Computed values

Ta4MoSi3C8 (P3m1) by DFT-r2SCAN → cell length a 3.222 angstrom, c lattice constant 22.35 angstrom
ZnCu2Mg4 (R-3m), (0001) slab, 21.1 Å slab by DFT-PBEsol → calculated band gap 0.00 eV
CrSi4P4 (P1), neutral P vacancy defect (site 3 of 4), calculated in a cell of 36 atoms by DFT-PBEsol → average outward displacement of the defect's nearest neighbors -0.284 angstrom, maximum host-atom displacement 0.823 angstrom
HgMnSe2 (R-3m), (11-20) slab, 10.0 Å slab by DFT-r2SCAN → specific surface energy 0.44 J/m2
laurionite-type SrHOI, (010) slab, 8.4 Å slab by HSE12+SOC → calculated band gap 4.62 eV
B4PAs2Sb (R3m), (11-20) surface, 6.8 Å film by DFT-r2SCAN → average nearest-neighbor distance 2.014 angstrom, separation of the film's two opposite outermost atomic planes 6.162 angstrom, shortest interatomic contact 1.908 angstrom
Sn2Cu4AgPd (Pm), neutral Sn vacancy defect (site 2 of 2), calculated in a cell of 32 atoms by DFT-PBEsol → density of states N(E) averaged over approximately EF ± 0.4 eV 0.329 states/eV per atom
RhCsSe2 (R3m), neutral Cs vacancy defect, calculated in a cell of 28 atoms by DFT-r2SCAN → average outward displacement of the defect's nearest neighbors -0.043 angstrom, maximum host-atom displacement 0.140 angstrom
RuAgCsBr6 (P312) by DFT-r2SCAN (remark: doubtful: the gap is so narrow that the bands may be crossed or inverted) → calculated band gap 0.03 eV
Cu2Ba3Rb2Sb2S10 (P-1), Cl dopant on a S site (next to 1 Sb), substituted fraction x = 1/20 by DFT-PBEsol → cell spin magnetic moment 1 Bohr magnetons, maximum site-projected spin moment 0.214 Bohr magnetons
In8Mg3Ca3 (C2/m), neutral Ca vacancy defect (17-fold site), 28-atom supercell, referenced to the pure elements by PET-MAD-S 1.6 (machine-learned potential) → defect formation energy 2.08 eV
ZnRaPF (P4/nmm), (101) slab, 7.6 Å slab by HSEsol+SOC → calculated band gap 1.78 eV
RbScHgBr6 (P312), (11-20) surface, 3.5 Å film by r2SCAN+D3(BJ) → specific surface energy 0.17 J/m2
NiFeCoO4 (Imma), Mn dopant on a Ni site, substituted fraction x = 1/4 by DFT-HSE06 → cell spin magnetic moment 27 Bohr magnetons, maximum site-projected spin moment 3.946 Bohr magnetons
W2NbZrN4 (P-6m2), neutral N vacancy defect (next to 3 W and 3 Zr), 32-atom supercell, referenced to the pure elements by DFT-HSE06 (remark: doubtful: it includes the strain energy of another functional's geometry) → defect formation energy 1.67 eV
AgTaS3 (Cmcm) by DFT-r2SCAN → cell length a 3.388 angstrom, b-axis length 14.13 angstrom, c lattice constant 7.780 angstrom, calculated density 6.865 g/cm³, average nearest-neighbor distance 2.492 angstrom, mean Ag–neighbor distance (2 nearest neighbors) 2.433 angstrom [experimental value: a = 3.376, b = 14.061, c = 7.749 Å (diffraction, on the paper's own axes); AgTaS3 (phase not stated): density = 6.82 g/cm³ (orthorhombic, layered)]
CuAgHf2 (P4mm), (110) slab, 7.0 Å slab by GAM (remark: doubtful: it includes the strain energy of another functional's geometry) → specific surface energy 1.98 J/m2
Al3Ni2La (P6/mmm), neutral Al-on-Ni antisite defect, calculated in a cell of 54 atoms by DFT (LDA) → density of states N(E) averaged over approximately EF ± 0.4 eV 0.591 states/eV per atom
Ba5Ag2Sn (Fmmm), Pd substituting for Ag, 1 in 8 by PET-MAD-S 1.6 (machine-learned potential) → substitutional energy -0.70 eV
In3CoSc3Ge2 (P31m), Al dopant on a Ge site, substituted fraction x = 1/6 by DFT-r2SCAN → substitutional energy 0.50 eV
Cr2La3N6 (I4/mmm), (101) slab, 7.5 Å slab by DFT-HSE06 (remark: doubtful) → total magnetic moment per atom 0.27 Bohr magnetons per atom
Ti3Si5C8 (Pm), P dopant on a C site (site 3 of 8), substituted fraction x = 1/16 by DFT-PBEsol (remark: doubtful) → substitutional energy 1.02 eV
Ti3Ge (I4/mmm), Si dopant on a Ge site, substituted fraction x = 1/9 by DFT-r2SCAN → cell length a 3.870 angstrom, c lattice constant 8.550 angstrom, ⟨d⟩ from the doped site to its 12 NNs 2.811 angstrom, atomic volume change ΔΩ/Ω0 -0.340 %
RuWGe2 (Fm-3m) by DFT-PBEsol → average volume per atom 14.3 Å³ per atom